{"formula": "Si1 Ta2", "sg": "#140", "case": "at 8 GPa", "xc": "r2SCAN", "V/N [Å^3/atom]": 15.5}
{"formula": "Hg1 Mg3 Se4", "sg": "#215", "xc": "LDA", "m_e* [m₀]": 0.13}
{"formula": "C1 N1 Zr3", "sg": "#160", "xc": "PBEsol", "remark": "without LO-TO splitting", "maximum zone-center phonon frequency (no LO-TO splitting) [1/cm]": 563}
{"formula": "LiAlO2", "sg": "I41/amd", "xc": "WC", "theoretical band gap [eV]": 6.14}
{"formula": "rock-salt BaTe", "sg": "Fm-3m", "xc": "GW (G₀W₀@PBE)", "theoretical band gap [eV]": 2.48}
{"formula": "CaC2-I", "sg": "I4/mmm", "case": "at 20 GPa", "xc": "r2SCAN", "cell parameter a [Å]": 3.559, "unit-cell parameter c [Å]": 6.114, "density [g/cm3]": 2.749, "mean NN distance [Å]": 1.641, "minimum first-shell coordination distance d_min of Ca [Å]": 2.435, "longest center-to-vertex distance in the Ca coordination polyhedron [Å]": 2.592, "observed": "CaC2 (I4/mmm) at ambient pressure: density = 2.222 g/cm³ (given as relative density); CaC2 (tetragonal, I4/mmm) at ambient pressure: a = 3.878, c = 6.383 Å"}
{"formula": "Ca3GeN", "sg": "Pm-3m", "xc": "r2SCAN", "E_form [eV per atom]": -0.86}
{"formula": "Nb3 V1", "sg": "#225", "xc": "PBEsol", "electronic density of states near the Fermi level (within about 0.4 eV) [states/eV per atom]": 1.434, "maximum zone-centre vibrational frequency of the computational cell [1/cm]": 233.3, "mixing enthalpy (reference states: V and Nb, both in space group Im-3m) [meV/atom]": 53.76}
{"formula": "C1 Si1 V1 Zr1", "sg": "#123", "xc": "PBEsol", "Θ_D (elastic) [K]": 556.4}
{"formula": "Al1 Ga1 N2", "sg": "#166", "case": "on the lattice of InAlN2", "xc": "LDA", "theoretical band gap [eV]": 1.13}
{"formula": "BaBe2N2", "sg": "I4/mcm", "xc": "PBEsol", "V/N [Å^3/atom]": 13.2}
{"formula": "Au1 Sc1", "sg": "#166", "xc": "PET-OMAD-S (machine-learned potential)", "V/N [Å^3/atom]": 18.9, "observed": "Au1 Sc1 (Pm-3m): volume = 19.14 Å³/atom (diffraction)"}
{"formula": "rock salt ZnTe", "sg": "#225", "xc": "PET-OMAD-S (machine-learned potential)", "V/N [Å^3/atom]": 22.7, "observed": "ZnTe (F-43m): volume = 28.22 Å³/atom (diffraction)"}
{"formula": "Bi3 Sr1", "sg": "#221", "xc": "optB88-vdW", "remark": "doubtful", "electronic density of states near the Fermi level (within about 0.2 eV) [states/eV per atom]": 0.516, "⟨v_F⟩ [10⁵ m/s]": 8.804}
{"formula": "C1 Mo2 N2 Ti1", "sg": "#187", "xc": "SevenNet-0 (machine-learned potential)", "bulk modulus [GPa]": 309}
{"formula": "N3 Ta1 V2", "sg": "#187", "xc": "PBEsol", "E_form [eV per atom]": -1.30}